Task: estimate the HSE06 hybrid DFT result for GaBAs2 in P-4m2.
Answer: computed band gap 1.11 eV

Task: estimate the GGA-PBE result for h-WO3 in P6/mmm.
Answer: computed band gap 0.60 eV
Experiment gives WO3 (hexagonal, P6/mmm) a band gap of 2.74 eV (nanostructure, UV-vis diffuse reflectance).

Q: What does r2SCAN meta-GGA give for PtPdGeSi in P2_1/m ((100) plane strained biaxially by -1%)?
A: The computed band gap is 0.00 eV.

Task: estimate the GGA-PBEsol result for Ni3SeO6 in R3 (remark: not the ground state).
Answer: computed band gap 0.00 eV

Task: estimate the GGA-PBE result for Co2Si in Fm-3m (NSP calculation).
Answer: computed band gap 0.00 eV
Measurements on Co2Si (Pnma) find a band gap of 0 eV (metallic, no gap).

Task: estimate the GGA-PBE result for NaCl-type NaH (+1% equibiaxial strain in (001), other strain components zero).
Answer: computed band gap 3.76 eV

Task: estimate the HSE06 hybrid DFT result for S in P3121.
Answer: computed band gap 3.52 eV
Experimentally, S (orthorhombic, Fddd) has a band gap of 2.6 eV.

Task: estimate the GW (G0W0@PBEsol) result for alpha-quartz SiO2 in P3_121.
Answer: computed band gap 8.60 eV
As measured, SiO2 (P3121) has a band gap of 9.0 eV (quartz, approximate).

Q: What does PBE0@PBE give for Na2Ba6BiAsO12 in R-3?
A: The computed band gap is 4.47 eV.

Q: What does GGA-PBEsol give for Au2In6Sn in P-3m1 (P-3m1-type order, 33% pairs of dissimilar atoms)?
A: The computed band gap is 0.00 eV.

Q: What does HSEsol give for wurtzite ZnO in P6_3mc (+2.4% axial strain in the [0001] direction)?
A: The computed band gap is 2.23 eV.
In experiments on unstrained ZnO (wurtzite, P63mc), the band gap is 3.2 eV.

Q: What does GGA-PBEsol give for CuZr in Cmcm (-3% biaxial strain in the (100) plane)?
A: The computed band gap is 0.00 eV.

Task: estimate the rev-vdW-DF2 result for Sn3GeO4 in C2/m (at 3 GPa).
Answer: computed band gap 1.45 eV

Q: What does HSE06@PBE give for defect chalcopyrite HgGa2S4?
A: The computed band gap is 2.43 eV.
Experiment gives it a band gap of 2.84 eV (single crystal, photoelectric measurements).

Q: What does HSE06 hybrid DFT give for a 2D form of CrCl3?
A: The computed band gap is 3.88 eV.

Q: What does GGA-PBE give for LaFe3Si2 in P6/mmm ((0001) plane strained biaxially by -1.2%)?
A: The computed band gap is 0.00 eV.

Q: What does r2SCAN meta-GGA give for Cs2LiInCl6 in R-3m ((0001) plane strained biaxially by +0.8%)?
A: The computed band gap is 3.97 eV.

Q: What does GGA-PBEsol give for GaAlO3 in R32 ((11-20) plane strained biaxially by -1.2%)?
A: The computed band gap is 4.10 eV.
Experimentally, GaAlO3 (alloy, R-3c) has a band gap of 6.45 eV (film, XPS energy-loss onset).

Task: estimate the GGA-PBEsol result for LuYAl2O6 in R32.
Answer: computed band gap 5.21 eV

Task: estimate the HSE06@PBE result for K2SrH2I2 in P4/mmm (under an applied pressure of 4 GPa).
Answer: computed band gap 3.82 eV

Task: estimate the MS2 result for a sheet of LiGaI4.
Answer: computed band gap 1.06 eV

Task: estimate the HSE06@PBE result for Ta2O5 in Cmmm ((001) plane strained biaxially by -2.4%).
Answer: computed band gap 3.99 eV
As measured, unstrained Ta2O5 (Amm2) has a band gap of 4.0 eV (powder, diffuse reflectance).

Task: estimate the GGA-PBE result for ordered W0.5Mo0.5N in P-6m2 (P-6m2-type order, 6% pairs of dissimilar atoms).
Answer: computed band gap 0.00 eV

Q: What does DFT-LDA give for SnPbSi2Ge4 in Fmm2 (-4.5% equibiaxial strain in (001), other strain components zero)?
A: The computed band gap is 0.00 eV.

Task: estimate the HSEsol result for BaSrTi2O6 in R3m ((0001) plane strained biaxially by -2%).
Answer: computed band gap 3.36 eV
When Ba0.5Sr0.5TiO3 (alloy, Pm-3m) is measured, the optical gap is 3.2 eV (film, spin-coated at 8000 rpm on Si, annealed at 850 C, Tauc plot from reflectance).

Task: estimate the GFN1-xTB (tight binding) result for SnSi3C2Ge2 in Pmm2 ((001) plane strained biaxially by +1%) (remark: doubtful: it relaxed to a cell whose proportions differ from the given one's by over 8%).
Answer: computed band gap 0.00 eV

Q: What does HSEsol give for CePb2TaO6 in R3?
A: The computed band gap is 1.76 eV.

Q: What does r2SCAN+rVV10 give for NaMn2InS4 in I-42m?
A: The computed band gap is 2.31 eV.

Task: estimate the mBJ result for CdZn6O7 in Imm2.
Answer: computed band gap 2.15 eV

Q: What does B3LYP give for zinc-blende Si0.5Ge0.5?
A: The computed band gap is 1.84 eV.
Experiment gives Si0.5Ge0.5 (alloy, amorphous) an optical gap of 1.45 eV (film, hydrogenated a-Si,Ge:H, about 50 at.% Ge, glow discharge, Tauc plot).

Task: estimate the HSEsol result for Cs2SnBr3I3 in Fmm2.
Answer: computed band gap 1.32 eV
Measurements on Cs2SnBr3I3 (cubic, Fm-3m) find a band gap of 1.43 eV.

Task: estimate the HSE06@PBE result for ordered Ga0.5Al0.5N in P3m1 ((0001) plane strained biaxially by +0.8%).
Answer: computed band gap 3.88 eV